DFT results

We ran PBEsol on ScInN₂ [No. 156] (3 + 3 superlattice) and found that its density is 5.420 g/cm³, its mean distance to the nearest neighbour is 2.109 Å, its lattice constant a is 3.610 Å, its mean distance from In to its 4 nearest neighbours is 2.165 Å and its mean distance from Sc to its 4 nearest neighbours is 2.099 Å.
We ran PET-MAD-S 1.6 (machine-learned potential) on YAgMg [No. 194] and found that its elastic Debye temperature is 219.0 K.
When WMoSe₄ [No. 187] is calculated with r2SCAN+rVV10, the volume is 21 Å³ per atom.
We ran PBEsol on Mn6AgZnCN [P4mm] (1 + 1 superlattice) and found that its density is 7.950 g/cm³, its mean distance to the nearest neighbour is 2.047 Å, its lattice constant a is 3.789 Å, its lattice constant c is 7.696 Å, its mean distance from N to its 6 nearest neighbours is 1.904 Å and its mean distance from C to its 6 nearest neighbours is 1.912 Å.
We ran PBE+D3(BJ) on a two-dimensional (2D) nanosheet of indium monotelluride and found that its electron affinity is 3.8 eV.
We ran r2SCAN on Nb₆InPt [No. 200] (1 + 1 superlattice) and found that its calculated band gap is 0.0 eV.
We ran PBEsol on fcc rhodium and found that its volume is 13 Å³ per atom. Experiment gives it a volume of 13.75 Å³/atom (diffraction).
We ran r2SCAN on C15 ZrV2 [Fd-3m] and found that its density of states within about 0.4 eV of the Fermi level is 1.950 states/eV per atom.
When Li₄BaNaSi₂ [No. 25] (1 + 1 superlattice) is calculated with PET-MAD-S 1.6 (machine-learned potential), the shear modulus (Hill average) is 18.48 GPa, the Young's modulus (Hill average) is 45.14 GPa, the highest zone-centre vibration of the computed cell is 407.7 cm⁻¹, the Poisson's ratio (Hill average) is 0.221, the longitudinal speed of sound in a polycrystal is 4.781 km/s and the transverse speed of sound in a polycrystal is 2.860 km/s.
We ran r2SCAN+D4 on a sheet of MgCl2 (two layers, parallel, Cl over Mg) and found that its electron affinity is 1.8 eV.
When a sheet of CoTe2 (two layers, turned 180°, Te over Te) is calculated with PBEsol, the density of states within about 0.2 eV of the Fermi level is 0.705 states/eV per atom.
When a sheet of InGaS2 (two layers, turned 180°, S over a hollow) is calculated with r2SCAN+D3(BJ) (remark: doubtful), the ionization energy is 6.6 eV.
We ran PBEsol on CdHgZn₂S₂Se₂ [No. 156] (3 + 3 superlattice) and found that its volume is 24 Å³ per atom.
When TaNbCN [P3m1] (4 + 4 superlattice) is calculated with SevenNet-0 (machine-learned potential), the volume is 11 Å³ per atom.
When InGaAl2AsP2Sb [Pm] (1 + 1 superlattice) is calculated with PET-MAD-S 1.6 (machine-learned potential), the shear modulus (Hill average) is 33.61 GPa, the Young's modulus (Hill average) is 85.70 GPa, the highest zone-centre vibration of the computed cell is 403.6 cm⁻¹, the Poisson's ratio (Hill average) is 0.275, the Vickers hardness (empirical estimate) is 5.076 GPa and the longitudinal speed of sound in a polycrystal is 5.064 km/s.
We ran optB88-vdW on a two-dimensional (2D) nanosheet of WSeTe (two layers, turned 180°, Te over W) and found that its binding energy of the two layers is 0.392 J/m².
We ran LDA on FeCoNi₂B₄ [No. 25] (1 + 1 superlattice) and found that its density is 7.566 g/cm³, its mean distance to the nearest neighbour is 1.929 Å, its lattice constant a is 2.830 Å, its lattice constant b is 2.977 Å, its lattice constant c is 7.176 Å and its mean distance from Fe to its 7 nearest neighbours is 2.095 Å.
When ZrTi [P-6m2] (1 + 1 superlattice) is calculated with EAM (force field), the volume is 20 Å³ per atom.
When FeB-type hafnium monosilicide [No. 62] is calculated with PBEsol, the calculated band gap is 0.0 eV.
When Ti₂NbVSi₃Pd [No. 47] (2 + 2 superlattice) is calculated with PET-OMAD-S (machine-learned potential), the shear modulus (Hill average) is 62.08 GPa, the Young's modulus (Hill average) is 165.5 GPa, the Poisson's ratio (Hill average) is 0.333, the longitudinal speed of sound in a polycrystal is 6.260 km/s, the transverse speed of sound in a polycrystal is 3.133 km/s and the elastic Debye temperature is 432.9 K.
When Mo₂AsPO [No. 10] (1 + 1 superlattice) is calculated with PBEsol, the density of states within about 0.4 eV of the Fermi level is 0.645 states/eV per atom.
We ran LDA on ZnCdTi₂C₂Se₂ [No. 25] (2 + 2 superlattice) and found that its density of states within about 0.4 eV of the Fermi level is 0.173 states/eV per atom.
We ran PBEsol on RuRhCoNi [Pm] (1 + 1 superlattice) and found that its mean distance from Co to its 12 nearest neighbours is 2.553 Å and its mean distance from Ni to its 12 nearest neighbours is 2.555 Å.
We ran PBEsol on LiScSe₂ [No. 187] and found that its formation energy is -1.4 eV per atom.